In5Te (space group P-1) by r2SCAN+rVV10 => enthalpy of formation -0.1 eV/atom
SnHgCuAgS4 (space group I-4) by hybrid DFT (HSE06) => enthalpy of formation -0.4 eV/atom
Bi3In3Tb10 (space group P-62m) by r2SCAN+rVV10 => enthalpy of formation -0.7 eV/atom
Sr2NiMoO6 (space group I4/m) by DFT (r2SCAN) => enthalpy of formation -2.5 eV/atom [experiment: formation enthalpy = -2418 kJ/mol, or -2.506 eV/atom (powder, 298.15 K, drop solution calorimetry)]
Bi6OsO12 (space group P-1) by DFT (r2SCAN) => enthalpy of formation -1.3 eV/atom
AuCs3Ge4 (space group Pmmn) by DFT (r2SCAN) => enthalpy of formation -0.3 eV/atom
LiBa2Ag3Bi4 (space group P-4m2) by DFT (r2SCAN) => enthalpy of formation -0.6 eV/atom
RuMg2Si2 (space group C2/m) by DFT (r2SCAN) => enthalpy of formation -0.3 eV/atom
AgCu3 (space group P4/nmm) by DFT (r2SCAN) => enthalpy of formation 0.1 eV/atom
ScSbSe2 (space group R-3m) by r2SCAN+rVV10 => enthalpy of formation -1.1 eV/atom
ScPt2 (space group I41/amd) by DFT (r2SCAN) => enthalpy of formation -1.2 eV/atom
MgY2BaO5 (space group Pnma) by hybrid DFT (HSE06) => enthalpy of formation -3.2 eV/atom